DFT results

formula, space group, case, theory, remark, volume [Å³/atom], expt.
triclinic SbPS, P1, -, r²SCAN+rVV10, -, 26.4, -
zinc-blende mercuric selenide, -, -, r²SCAN+rVV10, -, 29.0, volume = 28.07 Å³/atom (diffraction)
SrHf₀.₁₂₅Zr₀.₈₇₅O₃, I4/mcm, random solid solution, r2SCAN, "The cell didn't keep the structure that is given, since the atoms of one kind of site moved 0.37 Å together, so its values are those of a distorted form", 13.9, -
wurtsalt ZnZrN2, P3m1, -, r2SCAN, -, 12.3, -
Fe₀.₇₅In₀.₂₅PO₄, Cmcm, random solid solution, r²SCAN+U, -, 11.2, -
Co₂Fe₀.₅Ti₀.₅Ga, Fm3̄m, random solid solution, r2SCAN, -, 11.8, -
Zn0.933Ru0.067Se, F-43m, random alloy, r2SCAN, "Its Ru was calculated without spin, though such an ion may have a moment. In our three tests the state with spin was the lower, so these values may be a wrong state's", 22.6, -
MoS1.744O0.256, R3m, random alloy, r²SCAN+rVV10, -, 17.5, -
Fe₀.₅Al₀.₅Pt₃, Pm3̄m, random solid solution, r2SCAN, -, 14.7, -
Bi₀.₂₅Sb₀.₇₅O₂, C2/c, random solid solution, r2SCAN, -, 13.3, -
CuAl0.357B0.643Se2, I-42d, random alloy, r2SCAN, -, 18.5, -
CuAl₀.₅Fe₀.₅S₂, I4̄2d, random solid solution, r2SCAN, -, 18.3, -
BaAl4S7, Pmn21, -, r2SCAN, -, 23.0, "volume = 22.61 Å³/atom (293 K, diffraction)"
monoclinic LiSO₃Cl (lithium chlorosulfonate), C2/m, -, r²SCAN+rVV10, -, 16.0, -
Al₀.₇₃₃Rh₀.₂₆₇P, F4̄3m, random solid solution, r2SCAN, -, 19.8, -
LuNi0.5Cr0.5O3, Pnma, random alloy, r²SCAN+U, -, 10.5, -
Y5Ge0.75In2.25, P63/mcm, random alloy, r2SCAN, -, 28.3, -
Hf₀.₂₃₃Sm₀.₇₆₇N, Fm3̄m, random solid solution, r2SCAN, -, 14.9, -
rhombohedral BaSrPtGa, R3m, -, r²SCAN+rVV10, -, 35.6, -
orthorhombic barium orthosilicate, Pnma, -, r2SCAN, -, 16.0, volume = 15.84 Å³/atom (diffraction)
monoclinic Pt₂CrSe₆, C2/m, -, r²SCAN+rVV10, -, 21.7, -
Bi0.5La1.5O2Te, I4/mmm, random alloy, r2SCAN, -, 21.9, -
Fe₀.₄₆₇Co₀.₅₃₃Ti₂S₄, C2/m, random solid solution, r2SCAN, "One of its two starts of the spins gave no result, and may have been far lower, so its energies are only upper limits", 16.6, -
triclinic CaVO₃, P1̄, -, r²SCAN+U, -, 10.8, -